Simulation summary

At the vdW-DF-C09 level, AgCaGe in P-62m (+1% biaxial strain parallel to (0001)) shows a density of states within about 0.2 eV of the Fermi level of 0.562 states/eV per atom, an energy relative to the unstrained cell of 1.835 meV/atom and a mean in-plane stress, positive in tension of 1.096 GPa. At the GGA-PBE level, cubic perovskite NdNiO<sub>3</sub> shows a density of states within about 0.2 eV of the Fermi level of 1.664 states/eV per atom, a spin polarisation near the Fermi level of 88.19 % and a largest spin moment on one atom of 2.861 μB. As measured, NdNiO3 (perovskite, Pnma) has an ordered moment of 0.8 μB (for Nd, 0.2 K, small-moment Nd site). According to GGA-PBE, Co in Fm-3m has a density of states within about 0.2 eV of the Fermi level of 1.192 states/eV per atom, a mean Fermi velocity of 3.697 10⁵ m/s, a spin polarisation near the Fermi level of -74.44 %, a shear modulus (Hill average) of 100.7 GPa, a Young's modulus (Hill average) of 260.8 GPa and an elastic constant C11 of 290.0 GPa. When Co (Fm-3m) is measured, the Young's modulus is 199.7 GPa (β (fcc), 298 K) and the C11 is 225 GPa (298 K). When Co (P63/mmc) is measured, the shear modulus is 74.82 GPa (polycrystal, 298 K). At the GGA-PBEsol level, PtRu in P-6m2 shows a density of states within about 0.2 eV of the Fermi level of 1.360 states/eV per atom and a mean Fermi velocity of 3.642 10⁵ m/s.